{"formula": "rhombohedral Al₂NP", "sg": "R3m", "xc": "rVV10", "ΔEf [eV/atom]": -0.74}
{"formula": "KBBF (KBe2BO3F2)", "sg": "R32", "xc": "PBE", "static k value": 5.7}
{"formula": "trigonal NbSiC₂", "sg": "P3m1", "case": "under biaxial strain of -1% in the (0001) plane", "xc": "PBE", "perpendicular strain ε⊥ along the (0001) normal [%]": 0.570}
{"formula": "trigonal Hf₃S₄Se₂", "sg": "P3̄m1", "case": "under biaxial strain of +0.5% in the (0001) plane", "xc": "PBE+D3(BJ)", "perpendicular strain ε⊥ along the (0001) normal [%]": -0.196}
{"formula": "orthorhombic TiFePd", "sg": "Imma", "xc": "PBE", "remark": "doubtful", "mass density [g cm⁻³]": 7.821, "mean nearest-neighbour distance [angstrom]": 2.595, "cell parameter a [angstrom]": 4.847, "b [angstrom]": 5.230, "lattice constant c [angstrom]": 7.040, "average distance from the Ti site to its 16 nearest neighbors [angstrom]": 2.976}
{"formula": "rhombohedral BiSbS₃", "sg": "R3m", "xc": "PBEsol+D3(BJ)", "theoretical lowest direct band-gap energy E_dir [eV]": 0.330}
{"formula": "monoclinic InGaAl₂P₄", "sg": "Pm", "xc": "optB88-vdW", "V/N [Å³ per atom]": 22.5}
{"formula": "orthorhombic GaLuO₃", "sg": "Imm2", "xc": "MACE-MPA-0+D3(BJ) (machine-learned potential)", "ΔEf [eV/atom]": -2.92}
{"formula": "L21 Ni₂MnGa", "case": "under biaxial strain of +1% in the (001) plane", "observed": "unstrained Ni2MnGa (L2_1 austenite, Fm-3m): ordered moment = 3.84 μB (for Mn, neutron diffraction)", "xc": "PBEsol", "density of states within about 0.2 eV of the Fermi energy [states/eV per atom]": 0.680, "mean Fermi velocity ⟨vF⟩ [10⁵ m/s]": 4.113, "degree of spin polarisation around EF [%]": -31.69, "largest atomic spin magnetic moment [μ_B]": 3.266, "strain energy per atom [meV per atom]": 0.402, "mean in-plane stress σ∥ (positive = tensile) [GPa]": 0.408}
{"formula": "tetragonal SrTiO₃", "sg": "P4mm", "case": "at 1.5 gigapascals", "observed": "SrTiO3 (perovskite, Pm-3m) at ambient pressure: smallest direct gap = 3.75 eV (ellipsometry)", "xc": "HSEsol", "theoretical lowest direct band-gap energy E_dir [eV]": 3.607}
{"formula": "tetragonal Pb₂TiHfO₆", "sg": "P4/mmm", "case": "at 2 gigapascals", "xc": "PBE", "remark": "doubtful", "effective mass of electrons [m0]": 0.74}
{"formula": "tetragonal ordered Hf₀.₅Ti₀.₅O₂", "sg": "P4̄m2", "xc": "GW (G0W0 from PBE)", "theoretical lowest direct band-gap energy E_dir [eV]": 4.001}
{"formula": "tetragonal ordered HgS₀.₈Te₀.₂", "sg": "I4̄m2", "xc": "PET-OMat-S (machine-learned potential)", "V/N [Å³ per atom]": 28.8}
{"formula": "rhombohedral AgPO₃", "sg": "R3m", "xc": "PBE", "hole eff. mass (directional harmonic avg.) [m0]": 3.047}
{"formula": "tetragonal Cu₂Mn₂AsSb", "sg": "P4mm", "case": "uniaxially strained by +2.4% along [001]", "xc": "PBEsol", "remark": "not the ground state", "magnetization M [μB per atom]": 1.15}
{"formula": "tetragonal GeSc₂Se₂Te₂", "sg": "I4̄m2", "case": "under biaxial strain of +2% in the (001) plane", "xc": "r²SCAN", "cell parameter a [angstrom]": 5.899, "lattice constant c [angstrom]": 10.91, "mass density [g cm⁻³]": 5.036, "mean nearest-neighbour distance [angstrom]": 2.762, "shortest Te–neighbor distance in the first coordination shell [angstrom]": 2.853, "d_max from Te to its first coordination shell [angstrom]": 2.952}